CaLuSe₂ (I4₁/amd) by r²SCAN -> lowest of the three principal plasma energies 4.00 eV, solar absorptance of a flat surface 51 %, localized surface plasmon resonance quality factor −ε1/ε2 at 633 nm 0.04, reflectance R at λ = 633 nm 18 %, luminous transmittance T_lum at a film thickness of 10 nm 85 %
BeCO₃·H₂O (P1) by r2SCAN, static, by perturbation theory -> powder-averaged static SHG coefficient 1.35 pm/V, maximum static SHG coefficient for parallel polarizations 2.33 pm/V
K₂TiO₃ (Cmcm) by r²SCAN -> high-frequency dielectric constant 3.14
KNa(IO₃)₂ (P2₁) by r²SCAN -> E_form -0.96 eV atom⁻¹
Nb₂Be₂Al (Fdd2) by r²SCAN -> E_form -0.30 eV atom⁻¹
Pb4Se3Cl2 (P-3m1) by r2SCAN+rVV10 -> volume per atom 29.5 Å3/atom
Cs2PoSeS (Imm2) by r²SCAN -> optical dielectric constant calculated with r2SCAN 5.96
Li₂O₂ (P-62m) by r2SCAN, harmonic -> softest optical mode frequency at the Γ point (r2SCAN, negative for an unstable mode) 107 cm-1, r2SCAN frequency of the highest-lying Γ phonon before the LO-TO correction 895 cm-1, lowest r2SCAN vibrational frequency among modes that double the unit cell (negative for an imaginary mode) 87 cm-1, r²SCAN minimum phonon frequency (negative if imaginary, otherwise set to 0) 0 cm-1, highest lattice vibrational frequency from the r2SCAN meta-GGA 895 cm-1, ⟨ωph⟩ (r2SCAN) 400 cm-1; vs experiment: Li2O2 (P63/mmc): highest zone-centre phonon = 790 cm⁻¹ (powder, Raman)
RaPb2P2 (R-3m) by r²SCAN -> density ρ 7.35 g/cm³, formation energy with respect to competing phases -18 meV per atom, E_coh per atom 3.34 eV atom⁻¹
NbWS (P4/nmm) by r²SCAN -> E_form -0.57 eV atom⁻¹
LaCuCd (P-62m) by r²SCAN -> r2SCAN logarithmically averaged phonon energy ħω_log 9.0 meV, r2SCAN London penetration depth λL in the clean limit 72 nm, r2SCAN superconducting coherence length in the clean limit 99 nm, r2SCAN superconducting gap anisotropy on the Fermi surface 22 %, twice the first moment of the Eliashberg function α²F(ω) in r2SCAN 78 meV², thermodynamic critical field μ₀H_c(T = 0 K) 36 mT
ThZr₂GeO₈ (I-42m) by r²SCAN -> net magnetic moment μ 0.00 μB/atom